Calculated properties

zincblende indium phosphide, -2.4% uniaxial deformation along [111] / PBE+D3(BJ) / calculated direct gap Eg,dir 0.551 eV; vs lab value: unstrained InP (F-43m): band gap = 1.42 eV
cesium silver bismuth chloride double perovskite (space group Fm-3m), 1 GPa / HSE06@PBE / calculated direct gap Eg,dir 3.863 eV
AlBN2 (space group P3m1), -2.25% uniaxial strain along [1-100], other dimensions held / r2SCAN / calculated direct gap Eg,dir 5.740 eV
α-magnesium hydride / HSE03 / calculated direct gap Eg,dir 5.528 eV
AlTiCN (space group P3m1) / HSE06 / calculated direct gap Eg,dir 1.632 eV
wurtzite zinc sulfide (space group P63mc), (11-20) in-plane biaxial strain of -3% / HSE06@PBE / calculated direct gap Eg,dir 3.595 eV; vs lab value: unstrained ZnS (2H, P63mc): band gap = 3.91 eV (2 K, gap at Gamma)
OsAl2 (space group I4/mmm), (110) plane strained biaxially by +1%, remaining dimensions unchanged / GW (G₀W₀@PBEsol) / calculated direct gap Eg,dir 1.821 eV
SnSiO4 (space group I41/amd) / PBE0@PBE / calculated direct gap Eg,dir 4.877 eV
cadmium chloride (space group R-3m) / LDA / calculated direct gap Eg,dir 3.297 eV; vs lab value: band gap = 6.4 eV (single crystal, near-normal-incidence reflectance)
lithium fluoride (space group Fm-3m), (111) in-plane biaxial strain of +1% / GW (G₀W₀@PBE) / calculated direct gap Eg,dir 13.33 eV; vs lab value: unstrained LiF (Fm-3m): band gap = 14.2 eV (bulk)
rutile tin dioxide (space group P42/mnm), (001) in-plane biaxial strain of +1.5% / HSE06@PBE / calculated direct gap Eg,dir 2.572 eV; vs lab value: SnO2 (P42/mnm): band gap = 3.7 eV (n-type)
InBN2 (space group P-4m2), (001) in-plane biaxial strain of -2% / PBE+D3 / calculated direct gap Eg,dir 0.670 eV